orthorhombic cesium cadmium telluride Cs2Cd3Te4 (Ibam, no. 72); PBEsol; atomic volume: 37.3 A^3/atom; vs expt.: volume = 37.08 Å³/atom (diffraction)
monoclinic Al3GeCN3 (Pm, no. 6); HSE06; atomic volume: 10.8 A^3/atom
monoclinic manganese vanadium oxide Mn2VO5 (C2/c, no. 15); HSE06; atomic volume: 12.2 A^3/atom
orthorhombic LaSbS3 (Pna2_1, no. 33); r2SCAN; atomic volume: 24.4 A^3/atom
L12 scandium trialuminide (Pm-3m, no. 221); r²SCAN+rVV10; atomic volume: 17.0 A^3/atom
triclinic NbTiSbO6 (P-1, no. 2); r²SCANh; atomic volume: 12.2 A^3/atom
orthorhombic GaSrAsO (Cmcm, no. 63); r²SCAN+rVV10; atomic volume: 19.1 A^3/atom
orthorhombic Li3BaMg intermetallic (Cmcm, no. 63); r²SCAN+rVV10; atomic volume: 29.9 A^3/atom
trigonal titanium aluminum carbide Ti6Al2C (P-3m1, no. 164); r2SCAN; atomic volume: 15.4 A^3/atom
cubic Li2PdAl intermetallic (F-43m, no. 216); PBEsol; atomic volume: 13.7 A^3/atom; vs expt.: volume = 13.72 Å³/atom (diffraction)
monoclinic Sc6Se5S (C2/m, no. 12); r2SCAN; atomic volume: 20.1 A^3/atom
ZrNi2Si3 (I4/mmm); PBEsol; atomic volume: 13.8 A^3/atom
Al7Ge8SbO28 (P1); HSE06; atomic volume: 11.7 A^3/atom
orthorhombic platinum aluminum titanium oxide PtAl16Ti7O40 (Fmm2, no. 42); r2SCAN; atomic volume: 10.2 A^3/atom
tetragonal SnGe2Si (I-42d, no. 122); r2SCAN; atomic volume: 24.6 A^3/atom
tetragonal hafnium tin antimonide Hf2SnSb3 (P-4m2, no. 115); r²SCAN+rVV10; atomic volume: 23.5 A^3/atom
hexagonal magnesium indium nitride MgIn2N2 (P6_3/mmc, no. 194); r2SCAN; atomic volume: 14.5 A^3/atom
hexagonal ZrMn6Sn6 intermetallic (P6/mmm, no. 191); r2SCAN; atomic volume: 18.8 A^3/atom
orthorhombic magnesium zinc oxide MgZnO2 (Pna2_1, no. 33); HSE06; atomic volume: 11.9 A^3/atom
orthorhombic tantalum iron phosphide TaFeP (Pnma, no. 62); r²SCAN+rVV10; atomic volume: 12.3 A^3/atom
cubic magnesium fluoride (MgF2) (Pa-3, no. 205); r2SCAN; atomic volume: 10.0 A^3/atom; vs expt.: MgF2 (P42/mnm): volume = 10.73 Å³/atom (diffraction)
tetragonal TaPt12Ag3 intermetallic (P4/mmm, no. 123); r2SCAN; atomic volume: 15.6 A^3/atom
monoclinic calcium palladium antimonide CaPd3Sb2 (C2/m, no. 12); r2SCAN; atomic volume: 20.7 A^3/atom
triclinic TaAu4SrBa8O16 (P1, no. 1); r2SCAN; atomic volume: 18.3 A^3/atom